First-principles data

At the PET-OMat-S (machine-learned potential) level, Pd2Si in #189 shows a volume of 14 Å³ per atom. Measurements on it find a volume of 13.94 Å³/atom (diffraction). According to DFT (PBE), ordered Ge0.4Si0.6 in #12 has a volume of 22 Å³ per atom. According to PBE+D3(BJ), NbSnS4 in #12 has a volume of 21 Å³ per atom. At the DFT (PBEsol) level, ordered Cd0.5Zn0.5O in #31 shows a volume of 14 Å³ per atom. According to DFT (PBE), Ta2WPtSiGe3 in #6 has a volume of 16 Å³ per atom. At the r2SCAN meta-GGA level, VCoSi in Pnma shows a volume of 12 Å³ per atom. In experiments on it, the volume is 12.23 Å³/atom (293 K, diffraction). According to PET-MAD-S 1.6 (machine-learned potential), Pb4SnTe5 in #166 has a volume of 35 Å³ per atom. According to DFT (PBEsol), Hf3NiSi4 in Pm has a volume of 16 Å³ per atom. At the SevenNet-l3i5 (machine-learned potential) level, simple hexagonal Sn shows a volume of 29 Å³ per atom. Measurements on Sn (I41/amd) find a volume of 27.06 Å³/atom (298 K, diffraction). According to DFT (PBEsol), ordered In1.5Ga0.5C3N6 in #146 has a volume of 13 Å³ per atom. According to SevenNet-0 (machine-learned potential), low cristobalite (SiO2) has a volume of 15 Å³ per atom. When it is measured, the volume is 14.27 Å³/atom (296 K, diffraction). According to r2SCAN meta-GGA, TiNbO4 in #65 has a volume of 11 Å³ per atom. At the PBE+D3(BJ) level, WSeTe in #164 shows a volume of 22 Å³ per atom. At the DFT-LDA level, rhombohedral Sb in #166 shows a volume of 30 Å³ per atom. When it is measured, the volume is 30.14 Å³/atom (diffraction). At the DFT (PBE) level, HfAl4NbC6 in C2/m shows a volume of 11 Å³ per atom. At the rev-vdW-DF2 level, SnSb2Te4 in #166 shows a volume of 33 Å³ per atom. Measurements on it find a volume of 31.94 Å³/atom (diffraction).